First-principles data

Calculations on Cs2CaCd2S4 (space group C2/m, #12) with MACE-MPA-0 (machine-learned potential) yield a bulk modulus of 24 GPa. Calculations on β-Si3N4 (space group P6_3/m, #176) (+2% [0001] uniaxial strain) with HSE06+BSE yield a refractive index at 589 nm with excitons of 2.097. Experimentally, unstrained Si3N4 (β, P63/m) has a refractive index of 2.05 (at 589 nm, in the basal plane). Calculations on K2Rb2SeTe (space group R3m, #160) with r²SCAN (remark: doubtful) yield a hole mass (harmonic mean over directions) of 2.745 m_e. Calculations on V2NiSi2 (space group P4/mbm, #127) with r²SCAN yield a resistivity from phonons at 300 K (in the basal plane) of 102.6 μΩ cm, a resistivity from phonons at 300 K (along c) of 98.20 μΩ cm, an electron-phonon coupling constant λ of 0.781 and an electrons' mean free path at 300 K of 1.897 nm. With GGA-PBEsol, we obtain for KGeAs (space group P3m1, #156) an elastic constant C33 of 48.65 GPa, an elastic constant C44 of 18.73 GPa, a Poisson's ratio (Hill average) of 0.254, a longitudinal speed of sound in a polycrystal of 3.980 km/s, a transverse speed of sound in a polycrystal of 2.286 km/s and an elastic Debye temperature of 253.0 K. With MACE-MPA-0+D3(BJ) (machine-learned potential), we obtain for Mg3ZnTe4 (space group Cm) a volume of 32.1 Å³ per atom. Calculations on Sr3Ca5Ru2N8 (space group P1) with AM05 (remark: doubtful: it includes the strain energy of another functional's geometry) yield an energy of mixing from Ca4RuN4 and Sr4RuN4 in the P-1 structure of 15.10 meV/atom. Calculations on Ti2WZn (space group Fm-3m, #225) with GGA-PBEsol (remark: without LO-TO splitting) yield a top optical phonon of 250 cm⁻¹. With HSE, we obtain for Ag2Zn2AlGaSe6 (space group P1) a density of 5.202 g/cm³, a mean distance to the nearest neighbour of 2.441 Å, a lattice constant a of 7.096 Å, a lattice constant b of 7.100 Å, a lattice constant c of 7.177 Å and a mean distance from the Se site to its 4 nearest neighbours of 2.517 Å. Calculations on Ti2Mo2S5Se3 (space group P3m1, #156) with DFT-LDA yield a volume of 18.3 Å³ per atom. With MACE-MPA-0 (machine-learned potential), we obtain for RhCdIn (space group Imma, #74) a volume of 21.7 Å³ per atom. With HSE, we obtain for AgAl (space group Cmcm, #63) a volume of 17.1 Å³ per atom. In the lab, AgAl (R-3m) shows a volume of 17.18 Å³/atom (diffraction).